According to PBEsol, tetragonal ordered AlP₀.₂₅As₀.₂₅Sb₀.₅ (space group I4̄2m) has an average volume per atom of 25 Å^3/atom.
At the SevenNet-l3i5+D3(BJ) (machine-learned potential) level, rhombohedral COS (space group R3m) shows an average volume per atom of 21 Å^3/atom.
At the rev-vdW-DF2 level, spinel MgIn₂Se₄ shows an average volume per atom of 26 Å^3/atom.
According to PET-MAD-S 1.6 (machine-learned potential), tetragonal MgAu₂GeSe₄ (space group I4̄2m) has an average volume per atom of 25 Å^3/atom.
According to r2SCAN+rVV10, trigonal CoAg₃Sn₄ (space group P3̄m1) has an average volume per atom of 21 Å^3/atom.
At the PBEsol level, cubic Sc₃Sn (space group Pm3̄m) shows an average volume per atom of 22 Å^3/atom.
According to PBEsol, cubic antiperovskite Ca₃GeO (space group Pm3̄m) has an average volume per atom of 20 Å^3/atom. When it is measured, the volume is 21.14 Å³/atom (diffraction).
According to rev-vdW-DF2, hexagonal HfNbMo₂S₈ (space group P6̄m2) has an average volume per atom of 19 Å^3/atom.
At the BEEF-vdW level, trigonal SiBi₄Te₇ (space group P3̄m1) (at 2 GPa) shows an average volume per atom of 33 Å^3/atom.
According to EAM (force field), orthorhombic AuCu₅ (space group Pmmn) (ε_[001] = -1.5%, uniaxial) has an average volume per atom of 13 Å^3/atom.
At the PET-MAD-S 1.6+D3(BJ) (machine-learned potential) level, Zn4HgSeTe4 (space group P1) shows an average volume per atom of 28 Å^3/atom.
According to r2SCAN, CsCuTlBi (space group R3m) has an average volume per atom of 35 Å^3/atom.
At the PET-MAD-S 1.6 (machine-learned potential) level, monoclinic Y₄AsSb₂Se (space group P2/m) shows an average volume per atom of 27 Å^3/atom.
According to PBEsol, monoclinic Pd₄AuIn (space group C2/m) (under biaxial strain of -0.8% in the (001) plane) has an average volume per atom of 16 Å^3/atom.
At the BEEF-vdW level, hexagonal U₃RuRh₂Sn₃ (space group P6̄) shows an average volume per atom of 22 Å^3/atom.
At the HSE06+D3 level, SbPSe4 (space group P-1) shows an average volume per atom of 29 Å^3/atom.